First-principles data

When Ba2La2NiTe2O12 (R-3) is calculated with PBEsol+DMFT at 600 K, paramagnetic, the largest instantaneous local magnetic moment along one axis from DMFT is 1.90 μ_B, the largest long-time local moment (z component, paramagnetic DMFT) is 1.9 μ_B and the paramagnetic DFT+DMFT gap is 3.9 eV.

We ran HSE06 on HfRh₂Sb₂Ti (I-42d, #122) and found that its computed minimum vertical gap between the valence and conduction bands is 1.47 eV.

We ran r²SCAN+rVV10 on CsLuHf2O6 (P-1) and found that its ρ is 7.34 g/cm3, its energy relative to competing phases is 42 meV per atom and its crystal binding energy relative to isolated atoms is 7.10 eV atom⁻¹.

When CoSnY (P-62m, #189) is calculated with r²SCAN+rVV10, the shear elastic modulus is 44 GPa and the Young's modulus is 115 GPa.

When CaSnF6 (Fm-3m) is calculated with r²SCAN+U, the formation energy from the elements is -3.33 eV atom⁻¹.

When rubidium hexafluoroplatinate(IV) (P-3m1, #164) is calculated with r²SCAN+rVV10, the volume per atom is 15.7 A^3/atom.

When Ni2O(SO4) (I41/amd) (element: Ni) is calculated with PBEsol+U+V, the average linear-response Hubbard U is 7.80 eV, the average metal–ligand intersite Hubbard V from linear response is 0.98 eV and the d-orbital contribution to the valence band maximum from PBEsol+U+V is 14 %.

We ran a learned potential, on a structure that the potential relaxed and DFT didn't on As₃GaGe₂ (R3m, #160) and found that its MLIP-relaxed volume (no DFT relaxation) is 22.62 A^3/atom, its MLFF formation energy E_form of the MLFF-optimised structure without DFT re-optimisation is -0.120 eV atom⁻¹ and its ΔE_MLIP vs. competing phases (MLIP-relaxed, not DFT-relaxed) is 69 meV per atom.

We ran r2SCAN on La3PtAu2As3 (P-6m2) and found that its ρ is 9.65 g/cm3, its energy relative to competing phases is 61 meV per atom, its crystal binding energy relative to isolated atoms is 4.91 eV atom⁻¹ and its N(E_F) is 0.11 per eV per atom.

When Hf₂MgO₆Sr (R3, #146) is calculated with PBE0, the formation energy from the elements is -3.32 eV atom⁻¹.

We ran PBE on Ba₂BiO₆Sc (Fm-3m, #225) and found that its net spin moment is 0.00 Bohr magnetons per atom.

When SrPb3 (R-3m) is calculated with r2SCAN, the computed bandgap is 0.00 eV. As measured, SrPb3 (Pm-3m) has a band gap of 0 eV (a metal, no gap).